Formula; Space group; Method; Volume [Å³ per atom]; experiment
antiperovskite Ca3SnO; Pm-3m; r2SCAN+rVV10; 22.1; volume = 22.59 Å³/atom (diffraction)
niobium germanide Nb5Ge3; P63/mcm, no. 193; r2SCAN meta-GGA; 16.9; -
gallium monochloride; C2/m, no. 12; HSE06+D3; 26.6; -
Cs3YAsO3(AsO4); P3m1, no. 156; r2SCAN meta-GGA; 19.9; -
zirconium nitride fluoride; P21/c, no. 14; HSE06+D3; 12.3; -
hafnium nickel phosphide HfNiP; Pnma, no. 62; r2SCAN meta-GGA; 13.7; -
zirconium ruthenium platinum germanide Zr2Ru2PtGe2; P-4m2, no. 115; r2SCAN meta-GGA; 17.5; -
TmRhAl; Pnma; r2SCAN meta-GGA; 18.4; -
TlPb2O2Cl3; C2/m, no. 12; r2SCAN+rVV10; 22.5; -
CoSn17Se35F; Cm, no. 8; r2SCAN+rVV10; 25.9; -
Sc-Ni-Ru compound ScNiRu; Imma, no. 74; r2SCAN meta-GGA; 14.8; -
Ca-Ga compound CaGa4; C2/m, no. 12; r2SCAN meta-GGA; 19.9; -